Simulation summary

rhombohedral LiZrPS [R3m, #160]
functional: r2SCAN
calculated least direct gap: 1.51 eV

SrMnO3 [P63mc]
functional: r2SCAN+U
calculated least direct gap: 2.75 eV
experiment: SrMnO3 (4H hexagonal perovskite, P63/mmc): band gap 2.5 eV (film, UV-Vis transmission)